First-principles data

Formula, Symmetry, Method, Energy of formation [eV per atom], experiment
Pt3YGe, P4mm, r2SCAN, -0.98, -
BeZnSr2O4, I-4, r2SCAN, -2.50, -
CsHoAl4C4, P-3m1, r2SCAN, -0.22, -
La2GeI2, P3m1, r2SCAN+rVV10, -1.45, -
LiBe4AlN4, C2/m, r2SCAN, -1.19, -
CaTiN2, P4/nmm, r2SCAN, -1.64, -
TaLiN2, R-3m, r2SCAN, -1.23, -
ScPtB4, Cmmm, r2SCAN, -0.47, -
La3Ir2Cu2Zn4, Immm, r2SCAN, -0.46, -
ZnBiO2Cl, P21/m, r2SCAN+D4, -1.28, -
LiH, Fm-3m, r2SCAN, -0.47, formation enthalpy = -90.5 kJ/mol (298.15 K)
YZr3N5, Cm, r2SCAN, -1.83, -
MgPdCl4, P-1, r2SCAN, -1.30, -
CaSi, Pnma, r2SCAN, -0.60, "CaSi (Cmcm): formation enthalpy = -99.2 kJ/mol (give or take 0.023, at 298 K, from vapour pressures by Knudsen effusion)"
Co2Pr2Si2I, C2/c, r2SCAN, -0.86, -
Ru2SrGe2, I4/mmm, PBE, -0.48, -